According to SevenNet-l3i5 (machine-learned potential), CsLuSeS in P2/m (1/1 SL) has a volume of 30 A^3/atom.
At the GFN1-xTB (tight binding) level, In2AlGaP2As2 in Pm (1 + 1 superlattice) shows a volume of 24 A^3/atom.
At the PBE level, ordered PbSi0.5Ge0.5C2 in P3m1 (1/1 SL) shows a volume of 15 A^3/atom.
According to PET-MAD-S 1.6 (machine-learned potential), ZnO in F-43m has a volume of 12 A^3/atom. As measured, ZnO (P63mc) has a volume of 11.90 Å³/atom (293 K, diffraction).